First-principles data

Compound & Space group & System & Method & Remark & Result & lab value \\
\hline
ScMnAsO & P4/nmm, tetragonal & spins parallel & HSE06 & - & maximum atom-resolved spin moment 2.848 Bohr magnetons & - \\
VGaF3 & Pm-3m, cubic & -1% biaxial strain in the (001) plane & PBEsol & - & maximum atom-resolved spin moment 2.214 Bohr magnetons; strain energy 1.616 meV atom⁻¹; average in-plane stress (tensile positive) -1.969 GPa & - \\
SrFe2O6 & P-31m & - & LDA & not the ground state & maximum atom-resolved spin moment 2.188 Bohr magnetons & - \\
Co4Zn & I4/m, tetragonal & spins 120° spiral & PBEsol & doubtful & maximum atom-resolved spin moment 0.390 Bohr magnetons; energy referenced to the solution from a parallel initial spin alignment 139.3 meV per Co atom & - \\
C6H15Cl3CuN2O & Pna21, orthorhombic & - & HLE17 & - & maximum atom-resolved spin moment 0.503 Bohr magnetons & - \\
C2H8CoN2O4Te2 & P21/c, monoclinic & at 8 GPa & HSE06 & - & maximum atom-resolved spin moment 2.633 Bohr magnetons & - \\
NiMoO4 & Cmcm & spins up-down-up-down & r2SCAN & - & maximum atom-resolved spin moment 1.634 Bohr magnetons; energy relative to the FM-initialized state -10.49 meV per Ni atom & NiMoO4 (C2/m): ordered moment 1.45 μB (for Ni, 1.5 K, neutron powder diffraction) \\
Rb2AgCrI6 & P-3m1, trigonal & spins alternating (10-10) planes & r2SCAN & - & maximum atom-resolved spin moment 3.234 Bohr magnetons; energy referenced to the state obtained from a ferromagnetic (FM) initial guess -3.57 meV per Cr atom & - \\